| compound | symmetry | case | theory | remark | result | experiment |
|---|---|---|---|---|---|---|
| Fe6Co3Si2Ge | C2/m, #12 | - | PET-OMat-S (machine-learned potential) | - | formation energy from the elements -0.2 eV/atom | - |
| YSI | Pmmn, #59 | - | r2SCAN+rVV10 | - | formation energy from the elements -2.3 eV/atom | - |
| HfGe2Si3N8 | R-3m, #166 | - | DFT-r2SCAN | - | lowest ω_opt(Γ) (< 0 if imaginary) 104.4 1/cm; average lattice thermal conductivity at 300 K 12.94 W/m·K; κL perpendicular to c at 300 K 11.96 W/m·K | - |
| Ba4Tl3InBi2As2 | Cm | - | DFT-PBEsol | - | mean atomic volume 36 Å³ per atom | - |
| Bi2In2S5O | P1, #1 | (010) biaxial strain, ε = -0.75% | CHGNet 0.3.0 (machine-learned potential) | - | mean atomic volume 24 Å³ per atom | - |
| SrZnO2 | R-3m | +1.2% biaxial strain in the (0001) plane | PBEsol+D3(BJ) | - | mean atomic volume 18 Å³ per atom | unstrained SrZnO2 (Pnma): volume = 13.90 Å³/atom (diffraction) |
| Pb4S2SeTe | I-4m2, #119 | under 1.5 GPa pressure | PET-OMAD-S (machine-learned potential) | - | mean atomic volume 28 Å³ per atom | - |
| AgGaPH | P3m1, #156 | - | rMS-RPBEl | doubtful | electron effective mass 0.32 m0 | - |
| YGaF6 | Fm-3m | - | DFT-r2SCAN | doubtful | directionally averaged hole effective mass (harmonic mean) 3.885 m0 | - |
| Ca2La4Sn2ON | I4/mmm, #139 | - | DFT-PBEsol | - | near-Fermi-level density of states (DOS, window half-width ≈ 0.2 eV) 0.649 states/eV per atom; VRH shear modulus G 43.13 GPa; E_VRH 107.7 GPa; elastic stiffness constant C11 120.0 GPa; elastic stiffness constant C12 61.27 GPa; elastic stiffness constant C13 42.36 GPa | - |
| antiperovskite Ca3SnO | Pm-3m | +0.75% biaxial strain in the (110) plane | DFT-PBEsol | - | ΔE vs. the undeformed cell 0.887 meV/atom; ⟨σ∥⟩ (tension positive) 1.019 GPa | - |
| In2Al2AsSb3 | P-4m2, #115 | - | DFT (LDA) | - | electron effective mass 0.03 m0 | - |